DFT results

1. titanium(IV) oxide (space group P3221): DFT (PBE) cell volume per atom 20.1 Å3/atom; vs expt.: TiO2 (P42/mnm): volume = 10.38 Å³/atom (diffraction)
2. SnZr2WSe8 (tin zirconium tungsten selenide) (space group P3m1), keeping the SnZr2WS8 lattice: rev-vdW-DF2 DOS within ~0.4 eV of EF 0.271 states/eV per atom
3. ordered Ni2Ge0.5Si0.5 (space group P-6m2), P = 3 GPa: DFT (PBE) cell volume per atom 11.3 Å3/atom
4. L12 MnPd3 (space group Pm-3m): DFT (PBE) net spin moment 1.13 μB/atom
5. ordered Sc0.875In0.125N (space group P2/m), P = 12 GPa: PET-OMat-S (machine-learned potential) cell volume per atom 11.1 Å3/atom
6. PdNi3Si4 (palladium nickel silicide) (space group Pmc21): DFT (PBEsol) (remark: doubtful: it includes the strain energy of another functional's geometry) formation energy per atom -0.55 eV/atom
7. indium(II) telluride, isolated sheet, keeping the InSe lattice: PET-OMat-S (machine-learned potential) (remark: without LO-TO splitting) maximum zone-center phonon frequency (no LO-TO splitting) 214 cm-1
8. PbSnS3 (lead tin sulfide) (space group R3m): PET-OMat-S (machine-learned potential) cell volume per atom 27.5 Å3/atom
9. aluminum orthotantalate (space group I-4m2), -3% biaxial strain parallel to (001), zero out-of-plane strain: PBE0@PBE theoretical electronic band gap 4.72 eV
10. Sr2ZrPbO6 (space group I4/m): DFT (PBE) (remark: doubtful) hole conductivity effective mass (directional harmonic mean) 1.639 mₑ
11. Mo2NbCN2 (space group Pm), -2.4% biaxial strain in the (001) plane: DFT (PBEsol) cell volume per atom 10.7 Å3/atom
12. titanium(III) phosphide (space group P-6m2): LDA (VWN) net spin moment 0.21 μB/atom
13. wurtzite lithium iodide, -2.25% biaxial strain parallel to (0001), zero out-of-plane strain: HSE03 theoretical lowest direct band-gap energy E_dir 5.378 eV; vs expt.: LiI (P63mc): optical gap = 6.12 eV (film, exciton spectrum)
14. MoSTe (space group Cm), under uniaxial strain of +3% in the [001] direction: DFT-LDA cell volume per atom 21.6 Å3/atom
15. ordered Hg0.5Zn0.5Te (space group P-4m2), under uniaxial strain of -4.5% in the [001] direction: DFT (PBEsol) strain energy Es 5.829 meV atom⁻¹, stress along the uniaxial loading direction (positive for tension) -1.200 GPa
16. ordered Mg0.2Zn0.8S (space group Cm), keeping the CdZn4S5 lattice: DFT (PBE) hole conductivity effective mass (directional harmonic mean) 0.465 mₑ